DFT results

crystal; space group; system; theory; remark; calculated bandgap [eV]; experiment
Pt2Ir2SiGe3; Pm; -; PBEsol; -; 0.0; -
Nb3CN2; C2/m, No. 12; -; r2SCAN; -; 0.0; -
ordered Ge0.25Si0.75O2; C2/m, No. 12; at a pressure of 2 GPa; HSE06@PBE; -; 6.0; -
ordered Hf0.25Zr0.75Se2; P-3m1, No. 164; +1.5% biaxial (0001) strain at constant perpendicular cell length; GFN1-xTB (tight binding); doubtful: it relaxed to a cell whose proportions differ from the given one's by over 8%; 0.1; -
NaVO2; C2/m, No. 12; -; PBEsol; -; 0.0; -
α-quartz germania; P3_221, No. 154; -; HSE06@PBE; -; 5.3; band gap = 6.6 eV (hexagonal, quartz type)
nickel thiophosphate (NiPS3); C2/m, No. 12; (001) biaxial strain, ε = -0.5%; HSE06; -; 2.8; unstrained NiPS3 (C2/m): band gap = 1.6 eV
calcium tin oxide (CaSnO3); Amm2, No. 38; -; PBE0@PBE; -; 4.2; CaSnO3 (orthorhombic perovskite): band gap = 4.4 eV
YGa3; P63/mmc; -; PW91; -; 0.0; -
Fe5Co4Pd; P4/mmm, No. 123; (001) biaxial strain, ε = -0.5%; LDA; -; 0.0; -
W2ReO9; P-3m1, No. 164; -; LDA; -; 0.0; -
InAl5P6; P31m, No. 157; -; HSE06@PBE; -; 2.6; -
forsterite (magnesium orthosilicate); Pnma, No. 62; at a pressure of 7.5 GPa; HSE06@PBE; -; 7.1; Mg2SiO4 (forsterite, Pnma) at ambient pressure: optical gap = 7.5 eV (single crystal, onset of absorption, possibly excitonic, band gap may be higher, optical transmission)
YLaSi2O7; C2; on the lattice of YLuSi2O7; PBE; -; 5.1; -
Zn2PbSn; Pm; +2% biaxial strain in the (001) plane; LAK; -; 0.0; -
HfTi2Nb3C5N; Cm, No. 8; -; PBEsol; -; 0.0; -
BaCd2P2; P-3m1; -; HSEsol; -; 1.5; band gap = 1.51 eV (extrapolated with Varshni's formula, for 0 K, by photoluminescence)
CoNi3Ge2Si2; P4mm, No. 99; -; SCAN; -; 0.0; -
BN; -; sheet, -0.75% biaxial strain in its plane; HSE06@PBE; -; 5.6; -
ordered Hg0.2Cd0.8Te; I-4, No. 82; -; HSE06@PBE; -; 1.0; Hg0.2Cd0.8Te (alloy, F-43m): band gap = 1.05 eV (300 K, optical transmission)
α-zinc phosphide; -; -; HSE06@PBE; -; 1.0; band gap = 1.5 eV (300 K, direct)
AuAg2Bi2; Cmce, No. 64; (100) biaxial strain, ε = +1.2%; PBEsol; -; 0.0; -
La2WS6; R-3, No. 148; at a pressure of 1.5 GPa; rSCAN; -; 0.0; -
InB2AlN4; P3m1, No. 156; -; GW (G₀W₀@PBE); -; 1.8; -
PbSi5N8; Pm, No. 6; -; LDA; -; 1.6; -
ordered Mg0.25Zn0.75O; P3m1, No. 156; uniaxially strained by -2% along [0001]; HSE06@PBE; -; 2.9; Mg0.25Zn0.75O (alloy, P63mc): band gap = 3.83 eV (film, optical absorption)
W3MoSe8; Imm2; -1.5% biaxial strain in the (010) plane; GFN1-xTB (tight binding); -; 1.4; -
lithium hydroxide (LiOH); R3m, No. 160; uniaxial ε_[0001] = -4.5%, ε_⊥ = 0; r2SCAN; -; 5.7; -
SnSiO4; Cmmm; +1% uniaxial strain along [100]; HSE06@PBE; -; 3.6; -
Cu2InGaO4; P-3m1, No. 164; -; HSEsol; -; 1.6; -
Ga2CO; P3m1, No. 156; -; HSE06; -; 0.0; -
ordered AlP0.5As0.5; P-4m2, No. 115; sheared by +4.5% between the [001] and [110] axes; GW (G₀W₀@PBE); -; 1.9; -